First-principles data

cubic Zr2TcOs (No. 225) was studied in DFT (r2SCAN), where its theoretical band gap equals 0.00 eV.
α-SrTa2O6 was studied in DD-r²SCANH with spin-orbit coupling, where its theoretical band gap equals 5.70 eV. Experimentally, SrTa2O6 (Pnma) has a band gap of 4.4 eV (powder, diffuse-reflection absorption spectroscopy).
Within hybrid DFT (HSE06), LaInO3 (Pm-3m) is found to have a theoretical band gap of 3.24 eV.
Li4P2O7 (P-1) was studied in hybrid DFT (HSE06), where its theoretical band gap equals 7.68 eV.
Within HSE06 with spin-orbit coupling, tetragonal ZnIn2SnAs4 (No. 121) is found to have a theoretical band gap of 0.43 eV.
orthorhombic Ba3P4 (No. 43) was studied in hybrid DFT (HSE06), where its theoretical band gap equals 1.09 eV.
Within r²SCAN+rVV10, triclinic LiTi5Te10 (No. 2) is found to have a theoretical band gap of 0.00 eV.
PuNi3-type GdFe3 (No. 166) was studied in DFT (r2SCAN), where its theoretical band gap equals 0.00 eV.
cubic NpGe3 (No. 221) was studied in DFT (r2SCAN), where its theoretical band gap equals 0.00 eV.
Y4BiIn3(AsO4)8 (I-42m) was studied in B3LYP, where its theoretical band gap equals 4.34 eV.
Er4AlS2 (Cmcm) was studied in hybrid DFT (HSE06) (remark: 4f levels left out), where its theoretical band gap equals 0.00 eV.
rhombohedral Mn7F16 (No. 148) was studied in r²SCAN+U, where its theoretical band gap equals 1.18 eV.